| Compound | Symmetry | System | measured | Method | Result |
|---|---|---|---|---|---|
| Ta4Sn | C2/m | - | - | DFT-r2SCAN | total magnetic moment per atom 0.00 μB/atom |
| Al$_{2}$Mg$_{2}$O$_{5}$ | #46 | - | - | DFT-r2SCAN | volume 9.7 Å³/atom |
| KZnPO4 | Pna21 | - | volume = 15.30 Å³/atom (diffraction) | r2SCAN+rVV10 | volume 14.2 Å³/atom |
| WPt2 | Immm | (001) surface | - | DFT-r2SCAN | workfunction 5.52 eV |
| Ti$_{2}$Hf | #191 | - | - | revTPSS | volumetric mass density 8.22 g cm⁻³; DOS(E$_{F}$) 0.87 per eV per atom |
| trigonal Ge$_{2}$Sb$_{2}$Te$_{5}$ | - | - | optical gap = 0.5 eV (hexagonal) | DFT-HSE06 | calculated bandgap energy 0.00 eV |
| CuSbS | #62 | - | - | DFT-r2SCAN | bulk modulus 63 GPa |
| AlCdAsSe | #160 | copper incorporated on the cadmium sublattice | - | r2SCAN+rVV10, against HSE06's band edges | min(E$_{T}$ − E$_{V}$, E$_{C}$ − E$_{T}$) for the deepest defect level 0.80 eV; ionisation energy of the Cu acceptor (E$_{A}$ − E$_{VBM}$) 0.80 eV |